Crystal	Space group	Case	Functional	Remark	Result	experimental value
Ge2As2Te5	P-3m1	-	r2SCAN+rVV10 with independent particles and r2SCAN+rVV10's gap, where absorption reaches 1 per μm	by direct transitions alone, 0.16 eV above the indirect gap	photon energy at which absorption reaches 1 per μm 0.43 eV	-
ThAu2Pb	No. 225	-	r2SCAN	-	magnetic moment 0.00 μB/atom	-
tetragonal CsPb2Cl5	I4/mcm	-	r2SCAN+rVV10	-	formation energy -1.71 eV/atom	-
Y6C2I7	No. 12	-	r2SCAN+rVV10	-	largest atomic moment 0.06 μB; magnetisation 0.02 T; size of the spin polarisation at Fermi level 4 %	-
ScRhH3	No. 63	-	PBEsol	-	phonon-limited resistivity at 300 K along the best direction 3.27 μΩ cm; ratio of the highest to the lowest resistivity by direction 56.75; phonon-limited resistivity at 77 K by Ziman's formula 1.07 μΩ cm; rise of the phonon-limited resistivity with temperature at 300 K 0.47 % per K; Drude lifetime of the electrons at 300 K 36.6 fs; plasma energy in PBEsol 3.77 eV	-
SrTeO3 (strontium tellurite)	No. 40	-	r2SCAN	-	volume 16.6 Å³/atom	SrTeO3 (C2): volume = 17.89 Å³/atom (295 K, diffraction)
RbInO2	No. 166	-	HSE06, on the structure from r2SCAN	-	electronic permittivity in HSE06 3.60	-
AgCrTiS4	No. 10	-	r2SCAN+rVV10	-	volume 18.7 Å³/atom	-
Li2Pt3Al6	No. 71	-	r2SCAN	-	density 7.80 g/cm³; energy above competing phases -12 meV/atom; cohesive energy 4.73 eV/atom; states at Fermi level 0.28 per eV per atom	-
Sc6IrAlSn	No. 174	-	r2SCAN	-	largest atomic moment 0.27 μB; magnetisation 0.14 T; size of the spin polarisation at Fermi level 36 %; lead of parallel spins over the best other order 5.3 meV per magnetic atom	-
ScAuAl	No. 190	-	PBEsol, at 300 K with vibrations	-	volume at 300 K with vibrations by PBEsol 18.24 Å³ per atom	-
SrMgPt	Pnma	-	r2SCAN	-	formation energy -0.79 eV/atom	-
SbOF (antimony(III) oxide fluoride)	No. 19	-	r2SCAN+D4	-	magnetic moment 0.00 μB/atom	-
Sr3Au2O6	No. 38	-	r2SCAN	-	volume 16.6 Å³/atom	-
LiAgSn2Te3	No. 160	-	r2SCAN, of the electrons alone, at long wavelengths	-	birefringence 0.712; refractive index 4.610	-
Th2PtAg2Hg	No. 187	-	r2SCAN	-	density 12.94 g/cm³; energy above competing phases 103 meV/atom; cohesive energy 4.44 eV/atom; states at Fermi level 0.53 per eV per atom	-
LiRu3Al4	No. 123	-	r2SCAN	-	formation energy -0.61 eV/atom	-
LiPdCu4	No. 51	-	r2SCAN	-	magnetic moment 0.00 μB/atom	-
SnS2 (stannic sulfide)	No. 122	temperature: 600, doping: 20	r2SCAN	-	ratio of the best axis's power factor to that of a mix of grains, with electrons 1.07	-
CaAu2O4	I41/a	-	r2SCAN	-	magnetic moment 0.00 μB/atom	-
LiGaCl4 (lithium tetrachlorogallate)	No. 82	-	r2SCAN+rVV10	-	volume 24.9 Å³/atom	-
CaPdSi3	No. 35	-	r2SCAN	-	density 4.14 g/cm³; energy above competing phases 58 meV/atom; cohesive energy 4.54 eV/atom; states at Fermi level 0.27 per eV per atom	-
BaPd2Cd4	P42/mnm	-	r2SCAN	-	magnetic moment 0.00 μB/atom	-
NaBaCl3	No. 62	temperature: 300	Boltzmann equation in PET-MAD, on a structure that the potential relaxed and DFT didn't	-	share of the lattice thermal conductivity that is tunnelling between modes at 300 K by the Boltzmann equation in a learned potential 32 %; share of the heat-carrying phonons' scattering that is by four-phonon collisions at 300 K by the Boltzmann equation in a learned potential 13 %; free path beyond which half of the heat is carried at 300 K by the Boltzmann equation in a learned potential 6.1 nm	-